First-principles data

1. ferroelectric LiTaO3 [R3c], +1.6% biaxial strain in the (10-10) plane, other dimensions held: PET-MAD-S 1.6 (machine-learned potential) energy relative to the unstrained structure 5.242 meV/atom, average of the two in-plane principal stresses (tension taken as positive) 4.829 GPa
2. chalcopyrite ZnSnAs2 [I-42d], +0.5% biaxial strain in the (001) plane: HSE06 hybrid DFT calculated E_g^dir 0.608 eV, energy relative to the unstrained structure 0.357 meV/atom, average of the two in-plane principal stresses (tension taken as positive) 0.456 GPa; vs expt.: unstrained ZnSnAs2 (I-42d): band gap 0.7 eV (polycrystal, thermal gap from Arrhenius slope of high-temperature conductivity)
3. As₂Al₂N₃P [#25]: WC calculated band gap E_g 0.0 eV
4. InAsO₂ [#166]: DFT-LDA calculated band gap E_g 0.0 eV